Calculated properties

VHfO4 (space group Pc, monoclinic), -3% (001) biaxial strain; PET-OMat-S (machine-learned potential); volume: 11 Å³/atom
ReMoSe4 (space group Cm, monoclinic); rev-vdW-DF2; volume: 20 Å³/atom
Nb3WSe7Te (space group P3m1, trigonal); PBE+D3(BJ); volume: 21 Å³/atom
Fe17Er2C3 (space group R-3m, rhombohedral); PBE; volume: 12 Å³/atom
RhLaGe3 (space group I4mm, tetragonal); rev-vdW-DF2; volume: 21 Å³/atom
cubic CsPbCl3 (space group Pm-3m); PBE; volume: 38 Å³/atom [experimental value: volume = 35.22 Å³/atom (diffraction)]
RuHfSr2O6 (space group I4/m, tetragonal), ε_[110] = +2.4%, uniaxial; PBE; volume: 13 Å³/atom
Co7MgO8 (space group P3m1, trigonal); SevenNet-0 (machine-learned potential) (remark: not the ground state); volume: 12 Å³/atom
Sn2GeSiO8 (space group Pm, monoclinic); MACE-MPA-0 (machine-learned potential); volume: 11 Å³/atom
β-quartz SiO2, +2% (11-20) biaxial strain; r2SCAN; volume: 14 Å³/atom [experimental value: unstrained SiO2 (P6222): volume = 13.23 Å³/atom (diffraction)]
In2O3 (space group C2/m, monoclinic); SevenNet-0 (machine-learned potential); volume: 13 Å³/atom [experimental value: In2O3 (R-3c): volume = 12.61 Å³/atom (diffraction)]
ordered NiP0.5As0.5 (space group C2/m, monoclinic); SevenNet-l3i5 (machine-learned potential); volume: 13 Å³/atom
ZnCdSeTe (space group R3m, rhombohedral); Stillinger-Weber (force field); volume: 28 Å³/atom
NiAs-type BiNi, ε_[0001] = -2%, uniaxial; LDA; volume: 18 Å³/atom
Ge5SnN8 (space group Pm), +1% biaxial strain in the (100) plane; r2SCAN; volume: 13 Å³/atom
ordered Mg0.5Zn0.5O (space group P4/mmm, tetragonal), ε_[100] = -1%, uniaxial; PBE; volume: 10 Å³/atom
In7P5As2 (space group R3m, rhombohedral); PBEsol; volume: 26 Å³/atom
bcc Mo; PBE; volume: 16 Å³/atom [experimental value: volume = 15.58 Å³/atom (diffraction)]
Ni7Nd2P4 (space group Pmn2_1, orthorhombic); PBE; volume: 14 Å³/atom [experimental value: volume = 13.91 Å³/atom (diffraction)]
PbHfSr2O6 (space group I4/m, tetragonal); MACE-MPA-0 (machine-learned potential); volume: 15 Å³/atom
Ga4NiMg (space group I4/mcm, tetragonal); PBE; volume: 17 Å³/atom
Ti2ZrBa3O9 (space group P4mm, tetragonal), -1% (001) biaxial strain; SCAN; volume: 13 Å³/atom
Pd3Co5 (space group P-6m2, hexagonal); PBE; volume: 13 Å³/atom
RuSbBr6 (space group P-31m, trigonal); PBE+D3(BJ); volume: 31 Å³/atom